Calculated properties

Calculations on MgPb2Fe2S5 [R3m] with PET-OMat-S (machine-learned potential) yield a Hill shear modulus of 28.55 GPa, a Hill-averaged Young's modulus of 74.16 GPa, a C11 of 87.28 GPa, a C12 of 41.89 GPa, a C13 of 47.78 GPa and a C33 of 108.7 GPa.
With rVV10, we obtain for V4Si3GeS4 [I-42m] a lowest zone-center optical phonon frequency (negative if imaginary) of 101.9 cm^-1.
Calculations on Ta2MoAu [Fm-3m] with BEEF-vdW yield an average DOS within approximately ±0.2 eV of the Fermi level of 0.750 states/eV per atom and a mean magnitude of the group velocity on the Fermi surface of 3.905 10⁵ m/s.
Calculations on KCuTe [P6_3/mmc] with PET-OMAD-S (machine-learned potential) (remark: without LO-TO splitting) yield a highest-frequency Γ mode without LO–TO splitting of 187 cm^-1.
With DFT (PBEsol), we obtain for Li2MgTiSe4 [P2/m] a formation energy from the elements of -1.19 eV atom⁻¹.
Calculations on Y2C3N6 [C2/m] (+2.4% biaxial strain parallel to (001)) with hybrid DFT (HSE06) yield a computed lowest direct bandgap of 3.843 eV, a total energy per atom referenced to zero strain of 7.361 meV per atom and an average of the two in-plane principal stresses (tension taken as positive) of 3.700 GPa.
With PET-OMat-S (machine-learned potential), we obtain for HfTi2Ru [P4/mmm] a Hill shear modulus of 62.02 GPa, a Hill-averaged Young's modulus of 160.9 GPa, a C11 of 251.8 GPa, a C12 of 83.43 GPa, a C13 of 87.93 GPa and a C33 of 181.7 GPa.
With rev-vdW-DF2, we obtain for BaIn2TeSe3 [C2] (remark: doubtful: it includes the strain energy of another functional's geometry) a formation energy from the elements of -0.92 eV atom⁻¹.
With MACE-MPA-0 (machine-learned potential), we obtain for ordered InP0.4As0.6 [I-4m2] a C44 of 33.51 GPa, a Poisson's ratio νH in the Hill approximation of 0.324, a HV (empirical estimate) of 3.567 GPa, a polycrystalline longitudinal elastic wave velocity vl of 4.245 km/s, a transverse sound velocity vt of the polycrystalline aggregate of 2.167 km/s and a Debye temperature from elastic wave velocities of 236.9 K.
With LAK, we obtain for Mn2N [P6_3/mmc] (pressure: 4 GPa) an average volume per atom of 8.8 Å³ per atom.
Calculations on α-quartz GeO2 [P3_121] (+1.5% biaxial strain parallel to (0001)) with hybrid DFT (HSE06) yield a computed band gap of 5.42 eV. Experiment gives unstrained GeO2 (hexagonal, quartz type, P3121) a band gap of 6.6 eV.
With EAM (force field), we obtain for L12 ZrPt3 [Pm-3m] (-1.5% biaxial strain parallel to (001)) an average volume per atom of 17.4 Å³ per atom. In the lab, unstrained ZrPt3 (Pm-3m) shows a volume of 15.88 Å³/atom (diffraction).
With HSEsol, we obtain for SbTe [I4/mmm] (remark: without LO-TO splitting) a highest-frequency Γ mode without LO–TO splitting of 144 cm^-1.
Calculations on Sr3Zn2O5 [Immm] with vdW-DF2 (remark: doubtful) yield a reciprocal of the direction-averaged inverse hole effective mass of 2.120 m₀.
With DFT (PBEsol), we obtain for Co3Pt6CuNi2 [C2/m] a net magnetic moment μ of 0.70 μB/atom.
With LDA (VWN), we obtain for Fr2LuInI6 [Fm-3m] a computed lowest direct bandgap of 2.392 eV.